Formula  Space group  Case  Theory  Remark  Result  experimental value
MnCo₂Al₄  R-3m, #166  -  mBEEF  doubtful: it includes the strain energy of another functional's geometry  energy of formation -0.5 eV/atom  -
Hf₂CAs  P6₃/mmc, #194  -  SevenNet-0 (machine-learned potential)  -  shear modulus (Hill average) 72.53 GPa; Young's modulus (Hill average) 190.0 GPa; elastic constant C11 237.2 GPa; elastic constant C12 116.1 GPa; elastic constant C13 133.4 GPa; elastic constant C33 266.9 GPa  -
NiO  Fm-3m, #225  -  rev-vdW-DF2+SOC  -  largest orbital moment on one atom, in size 0.129 μB  -
Li₃RhO₄  I4/mmm, #139  -  PBEsol  -  density of states within about 0.2 eV of the Fermi level 0.560 states/eV per atom; spin polarisation near the Fermi level 77.32 %; largest spin moment on one atom 0.750 μB  -
B2 CdTe  -  -  PBEsol  -  volume 25 Å³/atom  CdTe (F-43m): volume 34.01 Å³/atom (diffraction)
InBi  P4/mmm, #123  at 4 GPa  HSE06  -  calculated band gap 0.0 eV  -
L12 Pt3Sn  Pm-3m  -1% uniaxial strain along [111]  r2SCAN-L  -  volume 17 Å³/atom  unstrained Pt3Sn (Pm-3m): volume 16.00 Å³/atom (diffraction)
Re₃Pb  P4mm, #99  -  r2SCAN  -  energy of formation 1.0 eV/atom  -
UCoGa₅  P4/mmm, #123  -  LDA  -  density of states within about 0.2 eV of the Fermi level 0.622 states/eV per atom  -
RbLiMoO₄  P31c, #159  -  HSE06  -  calculated smallest direct gap 6.273 eV  -
Cd2Hg3S2Te3  Imm2  at 6 GPa  PBEsol  -  density of states within about 0.2 eV of the Fermi level 0.357 states/eV per atom  -
GdNi₄Ga₂Al  R-3m, #166  -  HSE06  -  energy of formation -0.5 eV/atom  -
WSeTe  P-3m1  C2/m order with 10% unlike pairs  HSE06+D3(BJ)  -  calculated band gap 1.1 eV  -
TiPt₃Al₅  Imm2, #44  -  PET-OMAD-S (machine-learned potential)  -  lowest optical phonon at the zone centre (negative if imaginary) 79.66 cm⁻¹  -
Ge₄SSe₃  Cmmm, #65  -  PET-OMat-S (machine-learned potential)  -  shear modulus (Hill average) 33.13 GPa; Young's modulus (Hill average) 82.48 GPa; Poisson's ratio (Hill average) 0.245; longitudinal speed of sound in a polycrystal 4.319 km/s; transverse speed of sound in a polycrystal 2.510 km/s; elastic Debye temperature 295.5 K  -
ZrTi₂SnTe₈  P2, #3  -  r2SCAN+D3(BJ)  -  mean distance from the Te site to its 3 nearest neighbours 2.857 Å  -
Ti₂FeCu  P4/mmm, #123  -  PBEsol  -  elastic Debye temperature 386.4 K  -
La₂NiSi₃  P-62m, #189  -  PET-OMat-S (machine-learned potential)  -  lowest optical phonon at the zone centre (negative if imaginary) 19.46 cm⁻¹  -
FeCo₃Ni  P2₁/m, #11  -  EAM (force field)  -  bulk modulus 165 GPa  -
H₆SeSBr₂  R3m, #160  -  rev-vdW-DF2  doubtful  mean electron mass 0.54 m_e  -
Lu₂ZnNi₂  Immm, #71  -4.5% uniaxial strain along [100]  HISS  -  volume 17 Å³/atom  -
FePt  Pm-3m, #221  -  SCAN+rVV10  not the ground state  density of states within about 0.2 eV of the Fermi level 1.022 states/eV per atom; mean Fermi velocity 3.869 10⁵ m/s; spin polarisation near the Fermi level -73.06 %; largest spin moment on one atom 3.229 μB; energy relative to the P4/mmm structure 193.5 meV/atom  FePt (CuAuI type, P4/mmm): ordered moment 2.8 μB (for Fe, 300 K, atomically ordered)
Zr₂MoSb  P4/mmm, #123  -  PBEsol  -  energy of formation -0.4 eV/atom  -
Tl3GaAlSb5  Imm2  -  PBEsol  -  density of states within about 0.2 eV of the Fermi level 0.070 states/eV per atom  -